| Crystal | Symmetry | Case | lab value | Theory | Remark | Result |
|---|---|---|---|---|---|---|
| boron nitride (BN) | - | nanosheet, -1% equibiaxial in-plane strain | - | PBEsol | without LO-TO splitting | highest phonon wavenumber at q = 0 (without LO–TO splitting) 1416 cm⁻¹ |
| yttrium niobate (YNbO4) | P21/c | - | - | PBEsol | doubtful | electron effective mass 0.66 mₑ |
| AuAl5S8 | F-43m | - | - | PET-OMat-S+D3(BJ) (machine-learned potential) | - | lowest Γ-point phonon frequency excluding acoustic modes (imaginary reported as negative) -81.16 cm⁻¹ |
| MgSnF4 | Pmn21 | - | - | rev-vdW-DF2 | - | computed E_g 3.74 eV |
| Fe2Pt3Pd3 | P4mm | at the lattice parameters of Fe2Pt3Ni3 | - | PBE | - | D(E) averaged from about 0.2 eV below to about 0.2 eV above E_F 0.949 states/eV per atom; spin polarization P close to the Fermi level -43.60 %; largest on-site spin moment 3.059 μB |
| GeSSe | C2 | ordered variant in C2 | - | RPBE | doubtful: it includes the strain energy of another functional's geometry | E − E(I212121 ordering) 0.545 meV/atom |
| ordered LaAl1.5In0.5 | Pmm2 | -1% (001) biaxial strain | - | PBE | - | D(E) averaged from about 0.2 eV below to about 0.2 eV above E_F 0.511 states/eV per atom |
| spinel cadmium indate | Fd-3m | +1.5% (001) biaxial strain | unstrained CdIn2O4 (spinel, Fd-3m): density = 6.92 g/cm³ (powder) | PBEsol | - | ρ 6.911 g cm⁻³; mean nearest-neighbor separation 2.176 angstrom; minimum distance from Cd to its nearest neighbors 2.205 angstrom; distance from cadmium to the furthest atom in its first coordination sphere 2.205 angstrom; strain perpendicular to the (001) plane -2.045 % |
| ordered Ga0.8Al0.2As0.2P0.2Sb0.6 | Cm | - | - | PBE | - | computed direct band gap 0.177 eV |
| lanarkite-type dilead molybdate | - | - | density = 7.1 g/cm³ (single crystal), a = 14.222, b = 5.785, c = 7.326 Å (single crystal, single-crystal X-ray diffraction, on the paper's own axes) | r2SCAN | - | ρ 7.010 g cm⁻³; mean nearest-neighbor separation 1.975 angstrom; lattice parameter a 14.25 angstrom; lattice constant b 5.820 angstrom; c 7.358 angstrom; lattice angle β of the conventional cell 113.5 ° |
| rock-salt zirconium monocarbide | - | - | zone-centre TO phonon = 434 cm⁻¹ (zone-centre optical mode, TO and LO not distinguished) | PBEsol | without LO-TO splitting | highest phonon wavenumber at q = 0 (without LO–TO splitting) 442 cm⁻¹ |
| Ir2Pd | I4/mmm | (001) in-plane biaxial strain of +1.6%, no out-of-plane cell relaxation | - | PET-OMat-S (machine-learned potential) | without LO-TO splitting | highest phonon wavenumber at q = 0 (without LO–TO splitting) 180 cm⁻¹ |
| VMo3Ge4Si4 | Imm2 | +2.4% biaxial strain in the (001) plane, other dimensions held | - | PBE | - | D(E) averaged from about 0.4 eV below to about 0.4 eV above E_F 0.315 states/eV per atom; strain energy 20.18 meV/atom; mean in-plane stress (negative in compression) 8.984 GPa |
| CuTaS3 | Pnma | +1% biaxial strain in the (001) plane | - | r2SCAN | - | distance from sulfur to the furthest atom in its first coordination sphere 2.748 angstrom; strain perpendicular to the (001) plane -0.982 % |
| ordered ScGa0.5Al0.5O3 | Cm | - | - | PW91 | doubtful: it includes the strain energy of another functional's geometry | formation energy per atom -2.92 eV per atom |
| Sr6CN2Te | P4/mmm | - | - | PBEsol | - | lattice parameter a 5.010 angstrom; c 10.09 angstrom; ρ 4.548 g cm⁻³; mean nearest-neighbor separation 2.705 angstrom |
| Rb2KNi2F7 | I4/mmm | - | - | PBE+U | - | lattice parameter a 4.109 angstrom; c 22.01 angstrom |
| ordered YGa0.5Al0.5P2 | Cm | - | - | PBE | - | electron effective mass 0.19 mₑ |
| bixbyite yttria | - | - | - | r2SCAN | doubtful | harmonic average of the effective mass of holes over crystal directions 4.448 mₑ |
| NiGa4 | I4/mmm | - | - | PBEsol | - | lowest Γ-point phonon frequency excluding acoustic modes (imaginary reported as negative) 76.87 cm⁻¹ |
| InGaSe2 | P63mc | - | - | PET-OMAD-S+D3(BJ) (machine-learned potential) | - | bulk elastic modulus 35 GPa |
| ScMnCo | Imma | +3.38% shear deformation between [010] and [001] | - | r2SCAN | not the ground state | net spin moment 0.82 μB per atom |
| Bi2RuAlO6 | Fm-3m | - | - | PBEsol | doubtful | net spin moment 0.06 μB per atom |
| ordered Sc0.5In0.5N | R-3m | -1.5% strain applied along the [0001] axis | - | PBEsol | - | strain energy 2.659 meV/atom; applied uniaxial stress (σ > 0 for tension) -4.738 GPa |
| BaAg2SnS4 | I222 | +0.5% biaxial strain in the (001) plane | - | SevenNet-l3i5 (machine-learned potential) | - | strain energy 0.203 meV/atom; mean in-plane stress (negative in compression) 0.258 GPa |
| CsGaO2 | Fd-3m | - | - | PBEsol | - | computed direct band gap 3.069 eV |
| NbW2Si6 | Fmmm | - | - | PBEsol | - | cell volume per atom 13.7 Å³/atom |
| alpha-lithia | - | -0.8% (111) biaxial strain | - | HSE06@PBE | - | computed direct band gap 7.176 eV |
| Sc6InN7 | C2/m | +4.5% shear deformation between [010] and [100] | - | PBE | - | strain energy 11.52 meV/atom; tangential stress 7.006 GPa |
| Fe3Ni8Si5 | Pm-3m | - | - | PBE | - | lattice parameter a 5.636 angstrom |
| CsCl-type ruthenium aluminide | - | -0.5% (111) biaxial strain | - | PET-MAD-S 1.6 (machine-learned potential) | - | strain energy 0.863 meV/atom; mean in-plane stress (negative in compression) -2.087 GPa |
| ZrPCl | P3m1 | +0.8% (0001) biaxial strain | - | PBE+D3(BJ) | without LO-TO splitting | highest phonon wavenumber at q = 0 (without LO–TO splitting) 351 cm⁻¹ |